DFT results

1. barium silver arsenide Ba$_8$AgAs$_5$ (I-4), germanium dopant on an arsenic site (site 1 of 2), with 5% germanium: HSE06 hybrid DFT (remark: doubtful: differences from other cells or methods may come from unequal k-meshes, smearings or other settings) largest atomic spin magnetic moment 0.267 μB
2. wolframite indium niobate, molybdenum dopant on a niobium site, 1/4 substitution: r2SCAN meta-GGA (remark: doubtful: differences from other cells or methods may come from unequal k-meshes, smearings or other settings) largest atomic spin magnetic moment 0.561 μB
3. Sr$_2$SbSnP (P-1), cadmium dopant on an antimony site, 1/6 substitution: DFT (PBEsol) (remark: doubtful: the result may have an error that comes from the set-up or the analysis) largest atomic spin magnetic moment 0.029 μB
4. cesium scandium cobalt bromide Cs$_2$ScCoBr$_6$ (P-3m1): r2SCAN meta-GGA largest atomic spin magnetic moment 1.964 μB
5. zirconium titanium manganese sulfide Zr$_2$TiMnS$_6$ (R3): HSE06 hybrid DFT (remark: doubtful) largest atomic spin magnetic moment 4.283 μB
6. In$_2$Al$_5$As$_6$Sb (Cm), neutral arsenic monovacancy (site 1 of 6), calculated in a cell of 42 atoms: EV93 largest atomic spin magnetic moment 0.077 μB
7. hexagonal Gd2O3 (P-3m1): PBEsol+SOC (remark: doubtful) largest atomic spin magnetic moment 6.736 μB, maximum on-site orbital magnetic moment (absolute value) 0.016 μB
8. Ir-In compound Ir$_3$In$_7$ (Im-3m), neutral iridium-on-indium antisite defect (7-fold site), calculated in a cell of 40 atoms: HSE06 hybrid DFT largest atomic spin magnetic moment 0.698 μB
9. potassium hexafluoroosmate(V) (R-3m): DFT-LDA largest atomic spin magnetic moment 1.930 μB
10. V$_2$Pt$_3$S$_3$Se$_7$ (Cm), freestanding sheet, 1-layer: rVV10 largest atomic spin magnetic moment 1.059 μB
11. tantalum vanadium oxide Ta$_2$VO$_6$ (P4$_2$/mnm): N12 (remark: not the ground state) largest atomic spin magnetic moment 2.331 μB
12. magnesium vanadium oxide Mg$_5$VO$_6$ (C2/m): mBEEF largest atomic spin magnetic moment 2.667 μB
13. Ni2SiO4 (Fd-3m): DFT-LDA largest atomic spin magnetic moment 1.522 μB [experiment: Ni2SiO4 (Pnma): ordered moment = 2.08 μB (for Ni, 2 K, neutron powder diffraction)]
14. MgMn4O8 (C2): r2SCAN meta-GGA largest atomic spin magnetic moment 3.598 μB
15. Al$_3$NiTe$_4$Br$_4$ (P1): HSE06+D3(BJ) largest atomic spin magnetic moment 1.232 μB
16. ordered Hf$_{0.5}$Ti$_{0.5}$Au$_5$Zn$_4$ (I4/mmm): DFT (PBEsol) (remark: doubtful: two programs disagree under PBEsol) largest atomic spin magnetic moment 0.749 μB
17. FeAsTe (P21/c), (110) surface, 8.2 Å film: r2SCAN meta-GGA largest atomic spin magnetic moment 3.020 μB
18. Sr2GdO4 (Pbam): HSEsol largest atomic spin magnetic moment 6.818 μB
19. U-Ni-In compound UNi$_4$In (F-43m), cadmium dopant on an indium site, 1/4 substitution: DFT-LDA largest atomic spin magnetic moment 0.000 μB
20. scandium nickel chloride Sc$_7$NiCl$_{12}$ (R-3): r2SCANh largest atomic spin magnetic moment 0.648 μB
21. SrVO3 (P21/m), (010) surface, 7.9 Å film: r2SCAN meta-GGA largest atomic spin magnetic moment 0.810 μB
22. americium(III) chloride (P6$_3$/m), (0001) surface, d$_{slab}$ = 6.2 Å: r2SCAN meta-GGA largest atomic spin magnetic moment 6.148 μB
23. GeCu$_2$O$_4$ (C2/c): MS-PBEl largest atomic spin magnetic moment 0.670 μB [experiment: GeCu2O4 (I41/amd): ordered moment = 0.89 μB (for Cu, roughly, at 2 K, by neutron diffraction, on a powder)]
24. cesium nickel bromide (P6$_3$/mmc), (11-20) surface, d$_{slab}$ = 14.8 Å: HSE06 hybrid DFT largest atomic spin magnetic moment 1.650 μB
25. potassium gadolinium sulfide KGdS$_2$ (R-3m), (11-20) surface, d$_{slab}$ = 6.1 Å: HSE06 hybrid DFT largest atomic spin magnetic moment 6.874 μB
26. Fr$_2$MoOCl$_5$ (I4mm), (100) surface, d$_{slab}$ = 10.9 Å: r2SCAN meta-GGA largest atomic spin magnetic moment 0.481 μB
27. MnGeCl$_4$ (C2/m), freestanding sheet, 1-layer: DFT-LDA largest atomic spin magnetic moment 4.311 μB
28. fergusonite gadolinium tantalate (C2/c), (010) surface, d$_{slab}$ = 11.0 Å: HSE12 largest atomic spin magnetic moment 6.942 μB
29. LuF3 (Pm-3m), neutral Lu interstitial, 32-atom cell: r2SCAN+D3(BJ)-ATM (remark: doubtful: the result may have an error that comes from the set-up or the analysis) largest atomic spin magnetic moment 0.118 μB
30. rubidium magnesium chromium bromide RbMgCrBr$_6$, thin (11-20)-oriented layer, thickness ≈ 10 Å, Cl substituted for the outermost Br: r2SCAN meta-GGA largest atomic spin magnetic moment 3.008 μB
31. tetragonal Cu2InMnSe4 (I-42m): HSE06 hybrid DFT largest atomic spin magnetic moment 4.265 μB
32. dicalcium aluminate (Ima2), rhenium dopant on an aluminum site (4-fold site), 1/8 substitution: DFT (PBEsol) (remark: doubtful: two programs disagree under PBEsol) largest atomic spin magnetic moment 0.848 μB